Tb(OH)2Cl (P21/m): theory against experiment

### Volume
| source | value | notes |
|---|---|---|
| r2SCAN+rVV10 | 11.54 Å³/atom | calculated |
| DFT (r2SCAN) | 11.92 Å³/atom | calculated |
| lab | 11.88 Å³/atom | 140 K, diffraction |